Calculated properties

[DFT-r2SCAN] MnCoGe (space group P63mc) (remark: the magnetic order is undecided): site magnetic moment (max.) = 3.54 μ_B, net magnetization = 0.00 T, absolute spin polarisation at the Fermi level = 0.00 %, energy of the lowest non-ferromagnetic order relative to the ferromagnetic state = -1 meV per magnetic atom [lab value: MnCoGe (Pnma): net moment 1.29 μB/atom; MnCoGe (hexagonal Ni2In-type, P63/mmc): ordered moment 2.4 μB (for Mn, NMR)]
[DFT-r2SCAN] CeHg2Bi (space group P4/mmm, No. 123) (remark: the magnetic order is undecided): site magnetic moment (max.) = 1.04 μ_B, net magnetization = 0.00 T, absolute spin polarisation at the Fermi level = 0.00 %
[DFT-r2SCAN] Cu4NiS4 (space group I-42m): site magnetic moment (max.) = 0.83 μ_B, net magnetization = 0.00 T, absolute spin polarisation at the Fermi level = 0.00 %, energy of the lowest non-ferromagnetic order relative to the ferromagnetic state = -19 meV per magnetic atom
[DFT-r2SCAN] Li4IrO5 (space group I4/m, No. 87): site magnetic moment (max.) = 1.01 μ_B, net magnetization = 0.00 T, energy of the lowest non-ferromagnetic order relative to the ferromagnetic state = -122 meV per magnetic atom
[DFT-r2SCAN] Fe7Ge (space group I4/mmm, No. 139): site magnetic moment (max.) = 2.91 μ_B, net magnetization = 2.23 T, absolute spin polarisation at the Fermi level = 32 %, energy of the lowest non-ferromagnetic order relative to the ferromagnetic state = 49 meV per magnetic atom
[DFT-r2SCAN] Co2VGa (space group Fm-3m): site magnetic moment (max.) = 1.12 μ_B, net magnetization = 0.50 T, absolute spin polarisation at the Fermi level = 100 %, energy of the lowest non-ferromagnetic order relative to the ferromagnetic state = 94 meV per magnetic atom [lab value: saturation moment per atom 0.48 μB]
[DFT-HSE06] GdBiV2O8 (space group I-4m2) (remark: the magnetic order is undecided): site magnetic moment (max.) = 6.90 μ_B, net magnetization = 0.49 T, energy of the lowest non-ferromagnetic order relative to the ferromagnetic state = 0.0 meV per magnetic atom
[DFT-r2SCAN] Mg4FeRh5 (space group P4/mmm, No. 123): site magnetic moment (max.) = 3.46 μ_B, net magnetization = 0.37 T, absolute spin polarisation at the Fermi level = 3 %, energy of the lowest non-ferromagnetic order relative to the ferromagnetic state = 17 meV per magnetic atom
[DFT-r2SCAN] Li6UPd12 (space group R-3, No. 148) (remark: the magnetic order is undecided): site magnetic moment (max.) = 1.15 μ_B, net magnetization = 0.00 T, absolute spin polarisation at the Fermi level = 0.00 %, energy of the lowest non-ferromagnetic order relative to the ferromagnetic state = -3 meV per magnetic atom
[r2SCAN+U+rVV10] Fe7Ti5O18 (space group P1): site magnetic moment (max.) = 3.90 μ_B, net magnetization = 0.15 T, energy of the lowest non-ferromagnetic order relative to the ferromagnetic state = -56 meV per magnetic atom
[DFT-r2SCAN] α-Sr2CrO4: site magnetic moment (max.) = 1.59 μ_B, net magnetization = 0.00 T, absolute spin polarisation at the Fermi level = 0.00 %, energy of the lowest non-ferromagnetic order relative to the ferromagnetic state = -15 meV per magnetic atom
[DFT-r2SCAN] Sc12Co6Sn (space group Im-3): site magnetic moment (max.) = 0.70 μ_B, net magnetization = 0.01 T, absolute spin polarisation at the Fermi level = 15 %, energy of the lowest non-ferromagnetic order relative to the ferromagnetic state = 6 meV per magnetic atom
[r2SCAN+U] BaCo2(AsO4)2 (space group R-3) (remark: the magnetic order is undecided): site magnetic moment (max.) = 2.62 μ_B, net magnetization = 0.41 T, energy of the lowest non-ferromagnetic order relative to the ferromagnetic state = 0.0 meV per magnetic atom [lab value: ordered moment 2.5 μB (single crystal, for Co, 1.8 K, VSM)]
[DFT-r2SCAN] MgCr2O4 (space group Fd-3m): site magnetic moment (max.) = 2.41 μ_B, net magnetization = 0.00 T, energy of the lowest non-ferromagnetic order relative to the ferromagnetic state = -40 meV per magnetic atom [lab value: ordered moment 2.63 μB (for Cr, 4.2 K)]
[DFT-r2SCAN] K4Fe2O5 (space group P21/c, No. 14): site magnetic moment (max.) = 3.48 μ_B, net magnetization = 0.00 T, energy of the lowest non-ferromagnetic order relative to the ferromagnetic state = -287 meV per magnetic atom
[DFT-r2SCAN] V6GeSi (space group Pm-3, No. 200) (remark: the magnetic order is undecided): site magnetic moment (max.) = 0.16 μ_B, net magnetization = 0.15 T, absolute spin polarisation at the Fermi level = 43 %, energy of the lowest non-ferromagnetic order relative to the ferromagnetic state = 4 meV per magnetic atom